Calculated properties

TiO2 (P3121, no. 152) was studied in GGA-PBEsol, where its volume equals 19.7 A^3/atom. When TiO2 (P42/mnm) is measured, the volume is 10.39 Å³/atom (diffraction).
Within PET-MAD-S 1.6+D3(BJ) (machine-learned potential), SnGeSi2O8 (Immm, no. 71) is found to have a volume of 9.2 A^3/atom.
Within AM05, Cd4SeTe3 (Pmm2, no. 25) is found to have a volume of 32.7 A^3/atom.
Within GGA-PBEsol, InGaN2 (P-4m2, no. 115) is found to have a volume of 13.3 A^3/atom.
Ag2PbGeO4 (Ama2, no. 40) was studied in GGA-PBEsol, where its volume equals 14.8 A^3/atom.
Within GGA-PBEsol, ReCoNiAl (P4mm, no. 99) is found to have a volume of 11.9 A^3/atom.
SiC (P63/mmc, no. 194) was studied in SevenNet-l3i5 (machine-learned potential), where its volume equals 8.5 A^3/atom. Measurements on SiC (R3m) find a volume of 10.33 Å³/atom (diffraction).
PdAuPb4 (I422, no. 97) was studied in EAM (force field) (remark: doubtful: it relaxed to a cell whose proportions differ from the given one's by over 8%), where its volume equals 25.7 A^3/atom.
B3 AgBr (+1% isotropic strain within the (001) plane) was studied in GFN1-xTB (tight binding), where its volume equals 31.7 A^3/atom. Experiment gives unstrained AgBr (Fm-3m) a volume of 24.04 Å³/atom (diffraction).
Within AM05, CuSbSe2 (P3m1) is found to have a volume of 25.8 A^3/atom.
AuIn (P4/mmm, no. 123) (initial space group P4/mmm) was studied in GGA-PBEsol, where its volume equals 19.9 A^3/atom.
Within PET-OMAD-S (machine-learned potential), Tl2As2SnS6 (P-3, no. 147) (-1.2% isotropic strain within the (0001) plane) is found to have a volume of 24.6 A^3/atom. Experimentally, unstrained Tl2As2SnS6 (P-3) has a volume of 25.17 Å³/atom (diffraction).
Within rev-vdW-DF2, WPBr (P-6m2, no. 187) is found to have a volume of 18.4 A^3/atom.
GdPdGa (Pbcm, no. 57) was studied in PBE+U, where its volume equals 20.5 A^3/atom.
RbMg4ScAs4 (P2/m, no. 10) was studied in MACE-MPA-0 (machine-learned potential), where its volume equals 24.2 A^3/atom.
Ta3SbSe10 (Pmm2, no. 25) was studied in RPBE, where its volume equals 33.0 A^3/atom.